Simulation summary

compound	symmetry	case	functional	remark	result	measured
MgWN2	P63/mmc	-	DFT-PBEsol	-	compression modulus 273 GPa	-
HgZn3S3Se	P3m1, trigonal	-	HSE06@PBE	-	theoretical E_g (direct) 1.082 eV	-
B2 TiRu	-	-	rSCAN	-	volume per atom 14.4 Å³ per atom	volume 14.47 Å³/atom (diffraction)
H4MnO2Cl2	C2/m, monoclinic	ε_[001] = -1.5%, uniaxial	LDA+U	not the ground state	hole conductivity effective mass (directional harmonic mean) 1.323 m_0; maximum site-projected spin moment 4.511 Bohr magnetons	-
Zn3SeTe2	C222	-0.75% biaxial strain in the (001) plane	DFT-PBEsol	-	volume per atom 23.1 Å³ per atom	-
Fe2Si	P-3m1, trigonal	-	DFT (LDA)	-	DOS within ~0.2 eV of E_F 0.642 states/eV per atom; spin polarisation in the vicinity of the Fermi level 38.54 %; maximum site-projected spin moment 2.418 Bohr magnetons; magnetocrystalline anisotropy energy (MAE, easy axis positive) -0.047 meV per atom; magnetocrystalline anisotropy energy per unit volume (positive values favor an easy axis) -0.750 MJ/m³; orbital magnetic moment of the most magnetic element 0.015 Bohr magnetons	-
IrAlO4	Pmmm, orthorhombic	ordered Pmmm structure with 0% unlike-atom pairs	HSEsol	-	DOS within ~0.4 eV of E_F 0.185 states/eV per atom; spin polarisation in the vicinity of the Fermi level 30.78 %; maximum site-projected spin moment 0.595 Bohr magnetons	-
Sc4SeS2	R-3m	-	SevenNet-0 (machine-learned potential)	without LO-TO splitting	top zone-centre optical mode 249 1/cm	-
Ba4TeSI2	P2/m, monoclinic	-	MACE-MPA-0 (machine-learned potential)	-	volume per atom 41.1 Å³ per atom	-
InAl3S4	P6_3mc, hexagonal	under biaxial strain of +3% in the (0001) plane	r2SCAN+D3(BJ)	-	volume per atom 23.6 Å³ per atom	-
SrPb2SnTe4	P4/mmm, tetragonal	-	HSE12	-	theoretical E_g (direct) 1.203 eV	-
Zr3S2Te2Se2	P1, triclinic	ordered P1 structure with 40% unlike-atom pairs	r2SCAN+D3(BJ)	-	ΔE_f -1.49 eV/atom	-
Ti5NbC2	Pm, monoclinic	-	DFT-PBEsol	-	DOS within ~0.2 eV of E_F 0.751 states/eV per atom	-
GeSe3	P2_1/m, monoclinic	biaxially strained by +1.6% in the (001) plane, cell otherwise fixed	LAK	-	theoretical E_g (direct) 0.450 eV	-
Zr3O	P6_322, hexagonal	under biaxial strain of -1% in the (0001) plane	DFT-r2SCAN	-	out-of-plane strain ε_⊥ for the (0001) orientation 0.773 %	-
Heusler NbCo2Al	-	ε_[001] = -1%, uniaxial	LDA+SOC	-	net spin moment 0.42 μ_B/atom	unstrained NbCo2Al (Fm-3m): saturation moment per atom 0.3375 μB